At the PBEsol level, cubic BiSb3 [Fm-3m] shows a density of 8.792 g/cm³, a mean distance to the nearest neighbour of 3.278 Å, a lattice constant a of 7.570 Å, a mean distance from Sb to its 8 nearest neighbours of 3.278 Å and a mean distance from Bi to its 8 nearest neighbours of 3.278 Å. At the PBE+D3(BJ) level, monoclinic HfZrSe4 [P2/m] shows a density of 6.669 g/cm³, a mean distance to the nearest neighbour of 2.670 Å, a mean distance from Hf to its 6 nearest neighbours of 2.667 Å and a mean distance from Zr to its 6 nearest neighbours of 2.685 Å. According to PBE, cubic Rb8Se3S [Pm-3m] has a density of 3.039 g/cm³, a mean distance to the nearest neighbour of 3.453 Å, a lattice constant a of 8.044 Å, a mean distance from Se to its 8 nearest neighbours of 3.499 Å and a mean distance from S to its 8 nearest neighbours of 3.437 Å. According to PBEsol, tetragonal HfZrTiGeO8 [I-4] has a density of 6.887 g/cm³, a mean distance to the nearest neighbour of 1.868 Å, a lattice constant a of 4.899 Å, a lattice constant c of 10.41 Å, a mean distance from Ti to its 4 nearest neighbours of 1.854 Å and a mean distance from Ge to its 4 nearest neighbours of 1.777 Å. According to r2SCAN, monoclinic Sc2In3AlN6 [P2/m] has a density of 6.496 g/cm³, a mean distance to the nearest neighbour of 2.211 Å, a lattice constant a of 5.548 Å, a lattice constant b of 3.207 Å, a lattice constant c of 7.835 Å and a β of the conventional cell of 90.16 °. According to PBE, BaSrSbVO6 [Pm] has a density of 4.674 g/cm³, a mean distance to the nearest neighbour of 2.010 Å, a lattice constant a of 3.973 Å, a lattice constant b of 6.311 Å, a lattice constant c of 7.256 Å and a β of the conventional cell of 105.4 °. According to PBE, K4AgAuBiSb [Cm] has a density of 4.582 g/cm³, a mean distance to the nearest neighbour of 3.172 Å, a mean distance from Sb to its 2 nearest neighbours of 2.707 Å and a mean distance from Bi to its 2 nearest neighbours of 2.794 Å. According to PBEsol, orthorhombic Hf2ZrAl [Pmm2] has a density of 9.722 g/cm³, a mean distance to the nearest neighbour of 3.012 Å, a mean distance from Zr to its 12 nearest neighbours of 3.070 Å and a mean distance from Al to its 12 nearest neighbours of 3.056 Å. At the PBEsol level, CsRb3H4 [Pm-3m] shows a density of 2.979 g/cm³, a mean distance to the nearest neighbour of 3.015 Å, a lattice constant a of 6.030 Å, a mean distance from Rb to its 6 nearest neighbours of 3.015 Å and a mean distance from Cs to its 6 nearest neighbours of 3.015 Å. According to PBE, monoclinic Al6AsP2Sb3 [Cm] has a density of 3.573 g/cm³, a mean distance to the nearest neighbour of 2.483 Å, a lattice constant a of 7.219 Å, a lattice constant b of 12.51 Å, a lattice constant c of 7.247 Å and a β of the conventional cell of 109.4 °. According to PBEsol, NbSb3O10 [Cm] has a density of 5.206 g/cm³, a mean distance to the nearest neighbour of 1.968 Å, a lattice constant a of 10.28 Å, a lattice constant b of 3.914 Å, a lattice constant c of 9.808 Å and a β of the conventional cell of 92.52 °. According to PBE, rhombohedral K2AlBZrO6 [R3m] has a density of 3.137 g/cm³, a mean distance to the nearest neighbour of 1.829 Å, a lattice constant a of 5.628 Å, a lattice constant c of 17.55 Å, a mean distance from B to its 3 nearest neighbours of 1.405 Å and a mean distance from Al to its 3 nearest neighbours of 1.681 Å. At the PBE level, orthorhombic HfMoCo2Si2 [Pmn21] shows a density of 9.224 g/cm³, a mean distance to the nearest neighbour of 2.398 Å, a lattice constant a of 3.645 Å, a lattice constant b of 6.253 Å, a lattice constant c of 7.084 Å and a mean distance from Hf to its 11 nearest neighbours of 2.762 Å. According to r2SCAN, SnPbSi4C5Ge [Cm] has a density of 5.710 g/cm³, a mean distance to the nearest neighbour of 1.995 Å, a lattice constant a of 17.93 Å, a lattice constant b of 3.235 Å, a lattice constant c of 6.033 Å and a β of the conventional cell of 108.3 °. At the PBE level, monoclinic Co10AgPd3 [Pm] shows a density of 9.616 g/cm³, a mean distance to the nearest neighbour of 2.493 Å, a lattice constant a of 4.540 Å, a lattice constant b of 2.621 Å, a lattice constant c of 14.83 Å and a β of the conventional cell of 95.90 °. According to PBE, rhombohedral Al8AsP3Bi4 [R3m] has a density of 4.715 g/cm³, a mean distance to the nearest neighbour of 2.502 Å, a lattice constant a of 8.444 Å, a lattice constant c of 20.87 Å, a mean distance from As to its 4 nearest neighbours of 2.548 Å and a mean distance from P to its 4 nearest neighbours of 2.485 Å. At the PBE level, monoclinic HfZr [C2/m] shows a density of 9.769 g/cm³, a mean distance to the nearest neighbour of 3.142 Å, a lattice constant a of 11.63 Å, a lattice constant b of 3.217 Å, a lattice constant c of 5.578 Å and a β of the conventional cell of 118.5 °. At the PBEsol level, tetragonal Bi2ScAlO6 [I4/m] shows a density of 8.296 g/cm³, a mean distance to the nearest neighbour of 2.020 Å, a lattice constant a of 5.467 Å, a lattice constant c of 7.847 Å and a mean distance from Bi to its 8 nearest neighbours of 2.587 Å. According to PBEsol, Sn3Si5 [P-43m] has a density of 4.118 g/cm³, a mean distance to the nearest neighbour of 2.468 Å, a lattice constant a of 5.850 Å, a mean distance from Si to its 4 nearest neighbours of 2.508 Å and a mean distance from Sn to its 4 nearest neighbours of 2.581 Å. At the PBEsol level, cubic Si4Ge3C [P-43m] shows a density of 3.931 g/cm³, a mean distance to the nearest neighbour of 2.148 Å, a lattice constant a of 5.249 Å, a mean distance from Ge to its 4 nearest neighbours of 2.372 Å and a mean distance from C to its 4 nearest neighbours of 2.013 Å. At the PBE level, tetragonal Hf2ZrTiO8 [P-42m] shows a density of 7.890 g/cm³, a mean distance to the nearest neighbour of 2.005 Å, a lattice constant a of 5.079 Å, a lattice constant c of 5.092 Å, a mean distance from Zr to its 4 nearest neighbours of 2.119 Å and a mean distance from Ti to its 4 nearest neighbours of 1.870 Å. According to PBE, AlGaAs2 [P4/mmm] has a density of 5.347 g/cm³, a mean distance to the nearest neighbour of 2.672 Å, a mean distance from Al to its 6 nearest neighbours of 2.675 Å and a mean distance from Ga to its 6 nearest neighbours of 2.675 Å. According to PBE, tetragonal Sr2ZrSnO6 [I4/m] has a density of 5.734 g/cm³, a mean distance to the nearest neighbour of 2.192 Å, a mean distance from Sn to its 6 nearest neighbours of 2.082 Å and a mean distance from Zr to its 6 nearest neighbours of 2.095 Å. According to r2SCAN, hexagonal Ti3W2Si3 [P63/mcm] has a density of 8.177 g/cm³, a mean distance to the nearest neighbour of 2.546 Å, a lattice constant a of 7.390 Å, a lattice constant c of 5.114 Å and a mean distance from W to its 8 nearest neighbours of 2.597 Å. At the LDA level, orthorhombic GeSc2Te3S [Imm2] shows a density of 5.391 g/cm³, a mean distance to the nearest neighbour of 2.711 Å, a lattice constant a of 5.587 Å, a lattice constant b of 5.624 Å, a lattice constant c of 11.32 Å and a mean distance from Te to its 4 nearest neighbours of 2.815 Å. According to PBEsol, orthorhombic ScAl2N3 [Cmc21] has a density of 3.395 g/cm³, a mean distance to the nearest neighbour of 1.923 Å, a lattice constant a of 9.839 Å, a lattice constant b of 5.660 Å, a lattice constant c of 4.952 Å and a mean distance from Al to its 4 nearest neighbours of 1.895 Å. At the PBE level, Al2MgO4 spinel [Fd-3m] shows a density of 3.471 g/cm³, a mean distance to the nearest neighbour of 1.941 Å, a lattice constant a of 8.166 Å and a mean distance from Mg to its 4 nearest neighbours of 1.959 Å. In the lab, it shows a density of 3.57 g/cm³ (spinel, polycrystal, Raytran spinel) and a = 8.083 Å (face-centred cubic). According to PBE, monoclinic GeSiO4 [C2] has a density of 2.803 g/cm³, a lattice constant a of 9.004 Å, a lattice constant b of 5.095 Å, a lattice constant c of 8.509 Å and a β of the conventional cell of 90.91 °. According to PBE, monoclinic BaSe2 [C2/c] has a density of 4.814 g/cm³, a mean distance to the nearest neighbour of 2.730 Å, a lattice constant a of 9.766 Å, a lattice constant b of 4.994 Å, a lattice constant c of 9.432 Å and a β of the conventional cell of 117.7 °. Experimentally, it has a density of 4.94 g/cm³ (ThC2 type, X-ray diffraction) and a = 9.82, b = 4.929, c = 9.335 Å (powder, Guinier X-ray diffraction, on the paper's own axes). According to r2SCAN, orthorhombic Hf2CSi [Pmc21] has a density of 11.66 g/cm³, a mean distance to the nearest neighbour of 2.349 Å, a lattice constant a of 3.406 Å, a lattice constant b of 4.990 Å, a lattice constant c of 6.656 Å and a mean distance from Hf to its 7 nearest neighbours of 2.607 Å. According to PBE, tetragonal YGe2TaO8 [I-4m2] has a density of 6.159 g/cm³, a mean distance to the nearest neighbour of 1.837 Å, a lattice constant a of 6.833 Å, a lattice constant c of 6.272 Å and a mean distance from Ge to its 4 nearest neighbours of 1.771 Å. At the PBE+D3(BJ) level, monoclinic SnGeS4 [P2/m] shows a density of 4.236 g/cm³, a mean distance to the nearest neighbour of 2.462 Å, a lattice constant a of 5.763 Å, a lattice constant b of 3.537 Å, a lattice constant c of 6.148 Å and a β of the conventional cell of 90.15 °.